Calculations on tetragonal PdTiO4 [I41md] with r2SCANh yield a calculated least direct gap of 1.80 eV, a calculated band gap with spin-orbit coupling of 1.78 eV, a density of 5.79 g/cm³ and an energy above competing phases of 37 meV/atom.

Calculations on tetragonal SrAu2O4 [I41/a] with r2SCAN+rVV10 yield a volume of 14 Å³/atom. In experiments on it, the volume is 13.88 Å³/atom (diffraction).

Calculations on trigonal Na6Cd2O2(O2)3 [P3m1] with r2SCAN+rVV10 yield a formation energy of -1.2 eV/atom.

With DFT-r2SCAN, we obtain for rhombohedral YAg3PdO4 [R3] a density of 6.87 g/cm³, an energy above competing phases of 96 meV/atom and a cohesive energy of 4.38 eV/atom.

With DFT-r2SCAN, we obtain for tetragonal MnCu [P4/nmm] a density of 7.61 g/cm³, a cohesive energy of 3.62 eV/atom and a states at Fermi level of 0.343 per eV per atom.

Calculations on cubic NiAl2 [Fm-3m] with DFT-r2SCAN yield a density of 4.17 g/cm³, an energy above competing phases of 89 meV/atom, a cohesive energy of 4.39 eV/atom and a states at Fermi level of 0.42 per eV per atom.

Calculations on CrFeNi2 [C2/m] with DFT-r2SCAN yield a volume of 12 Å³/atom.

With r2SCAN+rVV10, we obtain for orthorhombic Cd3TeO5 [Immm] a density of 6.98 g/cm³, an energy above competing phases of 328 meV/atom, a cohesive energy of 3.29 eV/atom and a states at Fermi level of 0.06 per eV per atom.

With r2SCAN+U, we obtain for NaNiMn12Fe3W6O36 [P1] a largest atomic moment of 4.15 μB, a magnetisation of 0.74 T and a lead of parallel spins over the best other order of -70 meV per magnetic atom.

Calculations on the (012) surface of NaCdBi [Pnma] with r2SCAN+rVV10 yield a surface energy of 0.5 J/m2.

Calculations on rhombohedral In4Os3TcO14 [R-3m] with DFT-r2SCAN yield a volume of 12 Å³/atom.

With r2SCAN+U, we obtain for hexagonal HfVO3 [P63/mmc] a density of 7.37 g/cm³, an energy above competing phases of 374 meV/atom and a states at Fermi level of 0.41 per eV per atom.

With r2SCAN+rVV10, we obtain for orthorhombic GeSbAsSe5 [Pnn2] a formation energy of -0.2 eV/atom.

With DFT-r2SCAN, we obtain for the (012) surface of Mn4OsIr2Ga [Pmm2] a surface energy of 2.3 J/m2.

Calculations on rhombohedral Th2AsS [R-3m] with the RPA on the bulk modulus (on r2SCAN's orbitals) yield a bulk modulus by the RPA of 122 GPa.

With DFT-r2SCAN, we obtain for a hexagonal VBN2(10-10) slab [P63mc] a surface energy of 1.5 J/m2.